Crystal, Symmetry, Case, Theory, Volume [Å³/atom], experimental value
AlAuO2, P4/mmm, -, r2SCAN+D3(BJ), 12.4, -
Pb2CdTe3, P-3m1, -, DFT-PBE, 32.8, -
WTaN2, Pmm2, -, DFT (r2SCAN), 10.5, -
TiNbHf2O8, I-42m, -, MACE-MPA-0+D3(BJ) (machine-learned potential), 10.7, -
IrInBi, F-43m, -, DFT (LDA), 22.3, -
TiZrSr2O6, Fm-3m, under biaxial strain of +2% in the (111) plane, PET-OMat-S+D3(BJ) (machine-learned potential), 13.4, -
PbCa3F8, Cmmm, -, PET-MAD-S 1.6 (machine-learned potential), 14.5, -
zinc-blende SiGe, F-43m, -, DFT-PBE, 22.1, -
SiC3, Imm2, -, GFN1-xTB (tight binding), 8.4, -
NbTa3N4O4, Cm, -, rSCAN, 13.6, -
Ni2Co2SiGe3, Pm, -3% [010] uniaxial strain, DFT-PBEsol, 12.5, -
ZnCd5S6, P3m1, -, CHGNet 0.3.0 (machine-learned potential), 25.3, -
Pd3Li, Pm-3m, -, revPBE, 15.0, -
VAg3O4, C2/c, under biaxial strain of -0.75% in the (001) plane, DFT-PBEsol, 13.9, "unstrained VAg3O4 (C2/c): volume = 14.55 Å³/atom (153 K, diffraction)"
In6NP3Sb2, P3m1, -1.6% uniaxial strain along [1-100], DFT (r2SCAN), 26.7, -
In4PAsSb2, R3m, -, DFT (LDA), 29.9, -